V₁₆Se₁₅Cl (space group No. 42) | r2SCAN | volume 18.5 Å³ per atom
Cs₂SiP₂ (space group No. 72) | r2SCAN | volume 33.4 Å³ per atom [expt.: volume 32.66 Å³/atom (diffraction)]